Computed values

| Compound | Symmetry | System | Functional | Remark | Result | measured |
|---|---|---|---|---|---|---|
| LiNi5 | P-62m | - | MACE-MPA-0 (machine-learned potential) | - | G_Hill 64.12 GPa; polycrystalline Young's modulus (Hill) 167.4 GPa; elastic constant C11 241.2 GPa; elastic constant C12 116.7 GPa; elastic constant C13 73.79 GPa; elastic constant C33 280.8 GPa | - |
| rhombohedral Sc5SeP4 | No. 166 | - | r²SCAN+D3(BJ)-ATM | - | D(E) averaged from about 0.2 eV below to about 0.2 eV above E_F 0.213 states/eV per atom | - |
| PdSn | Pnma | - | DFT (PBEsol) | doubtful | refractive index at a wavelength of 193 nm 1.207 | - |
| orthorhombic Rb6O2ClBr | No. 65 | - | LAK | doubtful: it includes the strain energy of another functional's geometry | heat of formation -1.55 eV/atom | - |
| La2Cu2PbSn | P-6m2 | +1.6% biaxial strain in the (0001) plane | r2SCAN meta-GGA | - | calculated band gap E_g 0.00 eV | - |
| tetragonal SnPb4S3Se2 | No. 139 | - | B3LYP | - | calculated minimum direct energy gap 1.053 eV | - |
| MgGa2 | I4/mmm | - | RPA@r²SCAN | - | heat of formation -0.04 eV/atom | MgGa2 (phase not stated): formation enthalpy = -34.2 kJ/mol (referred to solid Mg and solid Ga) |
| MgLa2O4 | Cmce | - | MS1 | - | heat of formation -3.33 eV/atom | - |
| V2Ni3Pd3 | Fmmm | - | r²SCAN+rVV10 | - | heat of formation -0.15 eV/atom | - |
| triclinic Ag2GeS3 | No. 1 | - | HSE06 hybrid DFT | - | calculated band gap E_g 0.00 eV | Ag2GeS3 (Cmc21): band gap = 1.98 eV (optical absorption edge) |
| trigonal Bi2MnO6 | No. 162 | - | WC | - | D(E) averaged from about 0.2 eV below to about 0.2 eV above E_F 0.382 states/eV per atom; spin polarization near the Fermi level 6.42 %; largest local spin magnetic moment μ_spin 2.651 Bohr magnetons | - |
| tetragonal SnNb | No. 139 | +0.8% axial strain in the [001] direction | PBEsol+DMFT | - | largest long-lived d-shell local moment in the paramagnetic state 0.135 Bohr magnetons; largest unscreened (instantaneous) d-shell local moment 1.731 Bohr magnetons; quasiparticle mass enhancement 1.122 | - |
| tetragonal Cu2RbCsF6 | No. 97 | at p = 6 GPa | r2SCAN meta-GGA | - | D_calc 5.655 g/cm³; volumetric change -11.88 % | - |
| trigonal Na2TeF6 | No. 163 | - | DFT-LDA | - | heat of formation -2.58 eV/atom | - |
| BiVF6 | R-3 | - | HSE06 hybrid DFT | - | magnetization M 0.25 μB per atom | - |
| orthorhombic copper zinc tin sulfide | No. 26 | - | r2SCAN meta-GGA | - | ΔE relative to the Pmn21 configuration 40.17 meV atom⁻¹ | - |
| hexagonal Hg2U | No. 191 | +3.6% (0001) biaxial strain | DFT (PBEsol) | - | volume per atom 22.9 Å3/atom | unstrained Hg2U (P6/mmm): volume = 23.00 Å³/atom (diffraction) |
| tetragonal In4HgPd | No. 123 | cell parameters taken from PdZnIn4 | PET-OMat-S (machine-learned potential) | - | G_Hill 11.13 GPa; polycrystalline Young's modulus (Hill) 31.79 GPa; elastic constant C11 95.60 GPa; elastic constant C12 64.18 GPa; elastic constant C13 62.45 GPa; elastic constant C33 93.13 GPa | - |
| tetragonal Co6PtNi | No. 129 | - | DFT (PBEsol) | - | magnetization M 1.37 μB per atom | - |
| trigonal W2ScNaO8 | No. 164 | - | r²SCAN+rVV10 | - | optical absorption threshold at 10 per micron 4.909 eV; spectral reflectance at 589 nm 10.32 %; refractive index at a wavelength of 589 nm 1.947; k at 589 nm 0.000; refractive index at a wavelength of 193 nm 1.761; k at 193 nm 1.319 | - |
| rhombohedral As2SSe2 | No. 166 | - | HSE06+D3 | - | calculated band gap E_g 0.96 eV | As2SSe2 (amorphous): optical gap = 1.94 eV |
| LaHfAgN | Cmcm | - | OFR2 | - | D(E) averaged from about 0.2 eV below to about 0.2 eV above E_F 0.443 states/eV per atom | - |
| tetragonal Zn3CoTi8 | No. 123 | - | r2SCAN meta-GGA | - | D(E) averaged from about 0.4 eV below to about 0.4 eV above E_F 0.749 states/eV per atom; spin polarization near the Fermi level 1.68 %; largest local spin magnetic moment μ_spin 1.220 Bohr magnetons | - |
| rhombohedral Sn2MgAs2 | No. 166 | - | AM05 | - | volume per atom 24.2 Å3/atom | - |